How well do first-principles methods describe BaCuP (P63/mmc)?

### Lattice constant c
| source | value | notes |
|---|---|---|
| DFT-LDA | 9.152 Å | calculated |
| DFT (PBEsol) | 9.135 Å | calculated |
| DFT (PBE) | 9.243 Å | calculated |
| r2SCAN meta-GGA | 9.194 Å | calculated |
| experiment | 9.006 Å | X-ray diffraction |

### Lattice constant a
| source | value | notes |
|---|---|---|
| DFT (PBEsol) | 4.122 Å | calculated |
| DFT-LDA | 4.09 Å | calculated |
| r2SCAN meta-GGA | 4.192 Å | calculated |
| DFT (PBE) | 4.216 Å | calculated |
| experiment | 4.239 Å | X-ray diffraction |